Simulation summary

* ScInAlN3 (P3m1), under uniaxial strain of -4.5% in the [1-100] direction: LDA mean atomic volume 10.2 A^3/atom
* Al2InGaO6 (P-3m1): LDA lattice parameter along the a axis 3.139 Å, cell parameter along the c axis 11.73 Å, ρ 5.549 g/cm3, avg. NN distance r_NN 1.900 Å, smallest first-neighbour distance of gallium 2.045 Å, maximum first-shell Ga–neighbour separation r_max 2.045 Å
* Bi (Im-3m): r2SCAN+SOC Fermi-level density of states 0.656 states/eV per atom, mean carrier speed at the Fermi energy 11.51 10⁵ m/s
* ordered HgSe0.5Te0.5 (P-4m2): HSE06 calculated VBM–CBM gap 0.00 eV
* CdCl2, sheet, +3% uniaxial strain in its plane, at right angles to a shortest lattice vector: PBE+SOC calculated VBM–CBM gap 4.02 eV
* PdTe2 (P-3m1): PET-MAD-S 1.6 (machine-learned potential) mean atomic volume 25.3 A^3/atom [observed: volume = 23.90 Å³/atom (113 K, diffraction)]
* Nb3WMo3 (R3m), (0001) in-plane biaxial strain of +3%: r²SCAN calculated VBM–CBM gap 0.00 eV
* Pb3GeSn2 (Imm2): MACE-MPA-0 (machine-learned potential) mean atomic volume 36.7 A^3/atom
* CaBiS2F (P4/nmm): r²SCAN calculated VBM–CBM gap 1.01 eV
* ordered Ge0.5Si0.5O2 (Cmmm), under uniaxial strain of +3% in the [010] direction, other dimensions fixed: GW (G0W0@LDA) calculated lowest direct bandgap 5.029 eV
* cubic perovskite LaAlO3, under uniaxial strain of -3% in the [110] direction: PBE ρ 6.526 g/cm3, avg. NN distance r_NN 2.036 Å, smallest first-neighbour distance of lanthanum 2.614 Å, maximum first-shell La–neighbour separation r_max 2.703 Å, average transverse strain 0.694 % [observed: unstrained LaAlO3 (perovskite, R-3c): density = 6.532 g/cm³ (from unit-cell volume)]
* Sr2TiSnO6 (P4/mmm): SevenNet-l3i5 (machine-learned potential) mean atomic volume 13.1 A^3/atom
* Sr2PbTiO6 (I4/m): MACE-MPA-0+D3(BJ) (machine-learned potential) (remark: without LO-TO splitting) highest optical phonon frequency at Γ 724 1/cm
* ordered FeSn0.25Ge1.75 (Amm2), (100) in-plane biaxial strain of +1%: PBE near-Fermi-level density of states (DOS, window half-width ≈ 0.4 eV) 0.523 states/eV per atom, spin polarization near E_F -24.31 %, largest local magnetic moment (spin contribution) 1.326 μ_B
* Ge3N4 (I-43d): MACE-MPA-0+D3(BJ) (machine-learned potential) relative total energy (P63/m phase taken as zero) 61.87 meV per atom
* TiSn3Se8 (Cmmm), at 1 GPa: rVV10 (remark: doubtful: the cells may differ in a second way, such as a distortion that only some of them made, so their differences needn't come from the stated change) near-Fermi-level density of states (DOS, window half-width ≈ 0.4 eV) 0.466 states/eV per atom